Q: What does r2SCAN+rVV10 give for Sr2TeI2 (P-3m1) (-1% biaxial strain in the (0001) plane)?
A: The calculated minimum direct band gap is 3.532 eV.

Q: What does GGA-PBEsol give for ZrAlC2 (P4/mmm)?
A: The density of states within about 0.2 eV of the Fermi energy is 0.615 states/eV per atom, the ⟨vF⟩ is 4.358 10⁵ m/s, the isotropic shear modulus μ (Hill approximation) is 107.4 GPa, the Hill-averaged Young's modulus is 273.1 GPa, the elastic stiffness c11 is 364.8 GPa and the elastic stiffness c12 is 138.9 GPa.

Q: What does HSE give for Zn4Cd3Se7 (R3m) (-2% biaxial strain in the (0001) plane)?
A: The calculated electronic band gap is 1.66 eV.

Q: What does GGA-PBEsol give for NiPtAl2 (I-4m2) (on the lattice of NiCuAl2)?
A: The density of states within about 0.2 eV of the Fermi energy is 0.244 states/eV per atom, the ⟨vF⟩ is 7.702 10⁵ m/s and the maximum site-projected spin moment is 0.000 Bohr magnetons.

Q: What does r2SCAN+D3(BJ) give for La2O2BrI (P4mm)?
A: The volume per atom is 24.0 A^3/atom.

Q: What does GGA-PBEsol give for titanium dioxide (TiO2) (P3221)?
A: The volume per atom is 19.7 A^3/atom.
Measurements on TiO2 (P42/mnm) find a volume of 10.39 Å³/atom (diffraction).

Q: What does GGA-PBEsol give for Cu2RhMg (I-4m2)?
A: The bulk modulus B is 143 GPa.

Task: estimate the PET-OMat-S (machine-learned potential) result for MoWTaZr (Pm).
Answer: isotropic shear modulus μ (Hill approximation) 45.45 GPa, Hill-averaged Young's modulus 125.8 GPa, Poisson's ratio (Voigt–Reuss–Hill average) 0.383, longitudinal wave velocity of the polycrystalline aggregate 4.323 km/s, transverse acoustic velocity vT in polycrystalline form 1.880 km/s and Debye temperature from elastic wave velocities 242.0 K

Task: estimate the LDA result for Al2GeSe (I-42d) (+3% biaxial strain in the (001) plane, other dimensions held).
Answer: calculated electronic band gap 1.06 eV

Task: estimate the GGA-PBEsol result for CuAu-ordered In0.5Ga0.5Sb.
Answer: volume per atom 31.5 A^3/atom

Q: What does r2SCAN+rVV10 give for Ta3NbAl4 (Pm)?
A: The density of states within about 0.2 eV of the Fermi energy is 0.466 states/eV per atom.

Task: estimate the GGA-PBEsol result for PtK2S2 (Cmc21).
Answer: wavenumber of the lowest-lying optical phonon at the Brillouin zone centre (negative if imaginary) 21.29 cm⁻¹, average electronic part of the relative permittivity 5.413 and direction-averaged n(0) 2.327

Task: estimate the GGA-PBEsol result for Al2IrRhBa (I-4m2) (on the lattice of BaRhIrSn2).
Answer: calculated electronic band gap 0.00 eV

Q: What does rigid-ion Morse (force field) give for tetragonal strontium zirconate (I4/mcm)?
A: The volume per atom is 14.1 A^3/atom.
Experiment gives SrZrO3 (Pnma) a volume of 13.79 Å³/atom (diffraction).

Q: What does LAK give for ScPdPtZn (F-43m)?
A: The volume per atom is 16.6 A^3/atom.

Q: What does HISS+SOC give for Hg3BeTe2S2 (Cmm2) (remark: doubtful: the cell and its end members may not have kept one structure)?
A: The BeHg3Te4–BeHg3S4 mixing energy (P-43m endmembers as reference) is 40.28 meV per atom.

Q: What does r²SCAN give for Hf2TiS3Se3 (R3)?
A: The hole effective mass (harmonic mean over directions) is 0.268 mₑ.

Q: What does r²SCAN give for Al3PAsSb (Cm) (+4.5% shear strain between [010] and [001])?
A: The energy relative to the unstrained structure is 6.800 meV per atom and the tangential stress is 2.006 GPa.

Q: What does HSE give for K2TlAsBr6 (R3) (on the lattice of K2TlAsCl6)?
A: The calculated electronic band gap is 1.65 eV.

Q: What does rVV10 give for ordered HfSe1.5Te0.5 (P3m1) (-1.5% uniaxial strain along [1-100])?
A: The density of states within about 0.2 eV of the Fermi energy is 0.205 states/eV per atom, the energy relative to the unstrained structure is 1.773 meV per atom and the axial stress under uniaxial loading (tensile positive) is -1.284 GPa.

Task: estimate the r²SCAN result for ordered Ga0.2Al0.8P0.4As0.6 (Imm2).
Answer: hole effective mass (harmonic mean over directions) 0.306 mₑ

Q: What does r²SCAN give for ordered Hg0.75Zn0.25Te (Amm2) (at 1 GPa)?
A: The maximum first-shell Hg–neighbour separation r_max is 2.828 Å and the relative change in volume ΔV/V0 is -2.265 %.

Q: What does HSE give for ordered Cd0.25Hg0.25Zn0.5Se (I-4)?
A: The highest Gamma-point phonon wavenumber of the calculated cell is 211.1 cm⁻¹ and the CdZnSe2–HgZnSe2 mixing energy (I-42d endmembers as reference) is 0.186 meV per atom.

Q: What does r²SCAN give for ZrTi2Sr3O9 (P-3m1) (-1.2% biaxial strain in the (0001) plane)?
A: The wavenumber of the lowest-lying optical phonon at the Brillouin zone centre (negative if imaginary) is 32.97 cm⁻¹, the average electronic part of the relative permittivity is 5.046, the direction-averaged n(0) is 2.246 and the signed birefringence (nε − nω) is 0.014.